First-principles data

Within PET-OMAD-S (machine-learned potential), Zn3S2Se in I-4m2 (-1% biaxial strain in the (001) plane) is found to have an average volume per atom of 20.1 Å³ per atom. ZnCdSSe in P3m1 (-2.25% biaxial strain in the (0001) plane) was studied in PET-OMat-S (machine-learned potential), where its average volume per atom equals 24.1 Å³ per atom. HfZr3O8 in Amm2 was studied in PBEsol, where its average volume per atom equals 11.0 Å³ per atom. alpha-FeSO4 in Cmcm (spins ferromagnetic) was studied in PBE, where its average volume per atom equals 12.1 Å³ per atom. Experimentally, FeSO4 (Pnma) has a volume of 11.81 Å³/atom (293 K, diffraction). Within rigid-ion Morse (force field), Sn3GeO8 in I-42m is found to have an average volume per atom of 11.2 Å³ per atom. RuSrO3 in Imma (at 5 GPa) was studied in PBEsol, where its average volume per atom equals 11.6 Å³ per atom. In experiments on RuSrO3 (Pnma) at ambient pressure, the volume is 12.08 Å³/atom (diffraction). In2GaAlN4 in Pm was studied in MACE-MPA-0 (machine-learned potential), where its average volume per atom equals 13.4 Å³ per atom. Within PBEsol, NiFe3O4 in Pmmm is found to have an average volume per atom of 9.5 Å³ per atom. SnSiO4 in C2 (+1% uniaxial strain along [100]) was studied in PET-OMat-S (machine-learned potential), where its average volume per atom equals 18.9 Å³ per atom. Ti2BiNaO6 in C2/m (+2% biaxial strain in the (100) plane) was studied in CHGNet 0.3.0 (machine-learned potential), where its average volume per atom equals 16.2 Å³ per atom. Within PET-MAD-S 1.6 (machine-learned potential), SnGeSi4 in P3m1 is found to have an average volume per atom of 22.8 Å³ per atom. Al2NaKTe4 in I422 was studied in PET-OMAD-S (machine-learned potential), where its average volume per atom equals 29.6 Å³ per atom. Within PET-MAD-S 1.6 (machine-learned potential), TiHfPb2O6 in Pmm2 (-0.5% biaxial strain in the (001) plane) is found to have an average volume per atom of 13.5 Å³ per atom. Cd2AsCl in P3m1 (+2.4% biaxial strain in the (0001) plane) was studied in PET-OMAD-S+D3(BJ) (machine-learned potential) (remark: doubtful: it relaxed to a cell whose proportions differ from the given one's by over 8%), where its average volume per atom equals 24.6 Å³ per atom. Within SevenNet-l3i5 (machine-learned potential), Mo3Ta2C5 in P-6m2 is found to have an average volume per atom of 10.8 Å³ per atom. Within PET-MAD-S 1.6+D3(BJ) (machine-learned potential), Mo4S3Se4Te in Cm is found to have an average volume per atom of 20.2 Å³ per atom.